First-principles data

TiSiC2 (space group P3m1) by DFT-r2SCAN => volume 12 Å3/atom
zircon-type LuO4V by DFT-PBEsol => volume 12 Å3/atom; vs experiment: volume 12.80 Å³/atom (298 K, diffraction)